Simulation summary

DFT-LDA predicts that HfN3Ta2 (P-3m1) has a DOS near E_F (about ±0.2 eV) of 0.366 states/eV per atom.
DFT-LDA gives C2Ge2Si (R3m) a formation energy from the elements of 0.73 eV/atom.
GGA-PBE gives V2S5 (Cmmm) (started as P2/m) a net magnetic moment μ of 0.12 Bohr magnetons per atom.
GGA-PBEsol predicts that InTe (Fm-3m) has a DOS near E_F (about ±0.2 eV) of 0.452 states/eV per atom.
PW91 predicts that IrCo3 (Pm-3m) (on the lattice of TiCo3) has a DOS near E_F (about ±0.2 eV) of 1.507 states/eV per atom, an avg. Fermi velocity v_F of 2.985 10⁵ m/s, a spin polarization near E_F of -6.59 % and a maximum site-projected spin moment of 1.184 μ_B.
GGA-PBEsol gives ordered Ge0.25Si0.75O2 (C2) (-1.2% biaxial strain in the (001) plane) a cell volume per atom of 14.4 Å³ per atom.
MACE-MPA-0 (machine-learned potential) predicts that ordered Sn0.5Ge0.25Si0.25O2 (Cmmm) (-1.5% biaxial strain in the (010) plane, other dimensions held) has a ΔE vs. the undeformed cell of 9.889 meV per atom and a half-trace of the in-plane stress tensor (compression negative) of -10.31 GPa.
PET-OMAD-S (machine-learned potential) predicts that YPt2Ga2 (I4/mmm) (-1.5% biaxial strain in the (110) plane) has a cell volume per atom of 17.4 Å³ per atom.
Stillinger-Weber (force field) predicts that ordered ZnS0.2Se0.6Te0.2 (Imm2) (+1.5% biaxial strain in the (001) plane) has a cell volume per atom of 23.7 Å³ per atom.
DFT-LDA gives BaPbZr2O6 (P4/mmm) (-1.5% uniaxial strain along [110]) a cell volume per atom of 14.1 Å³ per atom.
r²SCAN predicts that CO4Si (F-43m) has a formation energy from the elements of -1.81 eV/atom.
SevenNet-0 (machine-learned potential) gives LuHf2Zr (Pmm2) (remark: without LO-TO splitting) an ω_max(Γ) of 116 cm^-1.
GGA-PBEsol predicts that CO8Sn3 (R3m) has a cell volume per atom of 22.6 Å³ per atom.
B3LYP predicts that AlN (P-6m2) has a computed bandgap of 1.87 eV. As measured, AlN (2H, P63mc) has a band gap of 6.2 eV (300 K).
GGA-PBEsol predicts that CsCl-type PdTi has a formation energy from the elements of -0.48 eV/atom.
GGA-PBE predicts that rock-salt NbC (Fm-3m) has a cell volume per atom of 11.4 Å³ per atom. Experimentally, it has a volume of 11.16 Å³/atom (diffraction).
RPBE gives tetragonal GeO2 a computed lowest direct band-gap energy E_dir of 1.287 eV. Measurements on it find a band gap of 4.68 eV (rutile, 10 K, optical absorption).
GGA-PBE gives cubic BaTiO3 (Pm-3m) (+2% uniaxial strain along [001]) a ΔE vs. the undeformed cell of 3.326 meV per atom and a uniaxial stress (+ tensile, − compressive) of 4.054 GPa.
PBE+U predicts that Cr3LiO8Zn2 (R-3m) has a net magnetic moment μ of 0.50 Bohr magnetons per atom.
GGA-PBEsol gives CuHf2Ni (Amm2) (-0.8% biaxial strain in the (010) plane) a cell length a of 4.033 angstrom, a b of 3.257 angstrom, a cell length c of 9.736 angstrom, a calculated density of 12.44 g/cm³, an avg. NN distance r_NN of 2.601 angstrom and a minimum first-shell distance around Hf of 2.666 angstrom.
GGA-PBE predicts that CO4Sn (I-4) (+2.4% biaxial strain in the (001) plane, other dimensions held) has an ε_s of 7.4.
WC gives Ca2FeNbO6 (P4/mmm) a DOS near E_F (about ±0.2 eV) of 0.278 states/eV per atom, a spin polarization near E_F of -38.39 % and a maximum site-projected spin moment of 2.991 μ_B.
PET-OMat-S (machine-learned potential) predicts that cubic O3SrZr (Pm-3m) (remark: without LO-TO splitting) has an ω_max(Γ) of 537 cm^-1.
r²SCAN predicts that ordered Ta0.5Nb0.5N (Pmm2) (Pmm2 order with 33% unlike pairs) (remark: doubtful: it includes the strain energy of another functional's geometry) has a formation energy from the elements of -1.37 eV/atom.